Simulation summary

Sr3Ag2Zn2P4 in P-3m1, (10-10) plane strained biaxially by +1.2% by GGA-PBEsol -> cell volume per atom 22 Å³ per atom
NaNbO2 in P-6m2 by HISS+SOC -> theoretical Eg (direct) 2.859 eV, orientationally averaged effective hole mass (harmonic average) 0.696 m_0, GH 91.11 GPa, VRH-averaged elastic modulus E 231.4 GPa, single-crystal elastic constant C11 419.1 GPa, single-crystal elastic constant C12 122.9 GPa
CsYMnCl6 in P312 by HSE -> cell volume per atom 35 Å³ per atom
Cd2SbCl in R3m, in the unit cell of Cd2AsCl by GGA-PBEsol -> theoretical band-gap energy 0.0 eV
carbon dioxide (CO2) in P42/mnm, P42/mnm before relaxation by r2SCAN+D4 -> E_f -1.4 eV/atom
calcium fluoride (CaF2) in Fm-3m, uniaxial strain ∥ [111]: +1% by GGA-PBEsol -> me* 0.55 m_0
Nb6C in P-31m by GGA-PBEsol -> volumetric mass density 8.227 g/cc, mean distance to the closest neighbouring atom 2.147 angstrom, a-axis lattice constant 5.122 angstrom, length of lattice vector c 5.058 angstrom, mean radius of the first coordination shell around the niobium site 2.147 angstrom
W2ReSSe5 in Cm by rev-vdW-DF2 -> E_f -0.5 eV/atom
ZrMo2S8 in P-3m1 by r2SCAN+D3(BJ) -> me* 0.72 m_0
kesterite CZTSe, (110) plane strained biaxially by +2.25% by r²SCAN -> length of lattice vector c 11.64 angstrom, volumetric mass density 5.475 g/cc, mean distance to the closest neighbouring atom 2.459 angstrom, smallest first-neighbour distance of tin 2.594 angstrom, maximum distance from Sn to its first-shell neighbors 2.614 angstrom, (110) out-of-plane strain -1.667 % [measured: unstrained Cu2ZnSnSe4 (tetragonal, I-4): a = 5.693, c = 11.33 Å, density 5.68 g/cm³ (experimental)]
B-tantalum pentoxide by BEEF-vdW (remark: doubtful) -> me* 2.10 m_0
ordered MgPbS0.5Se1.5 in P3m1 by r²SCAN -> me* 0.67 m_0
HfWS2Se2 in Cm by rVV10 -> N(E) within ~0.2 eV of EF 0.555 states/eV per atom, GH 26.61 GPa, VRH-averaged elastic modulus E 66.01 GPa, Hill-averaged Poisson ratio 0.240
LiZn2ScO4 in Ama2 by rigid-ion Morse (force field) (remark: doubtful: it relaxed to a cell whose proportions differ from the given one's by over 8%) -> cell volume per atom 12 Å³ per atom
In3Te2S2 in C2/m by MACE-MPA-0 (machine-learned potential) (remark: without LO-TO splitting) -> highest phonon wavenumber at q = 0 (without LO–TO splitting) 197 1/cm
HP1-SiS2 in P21/c, -3.6% uniaxial strain along [001] by MACE-MPA-0+D3(BJ) (machine-learned potential) -> cell volume per atom 23 Å³ per atom [measured: unstrained SiS2 (I-42d): volume 21.34 Å³/atom (diffraction)]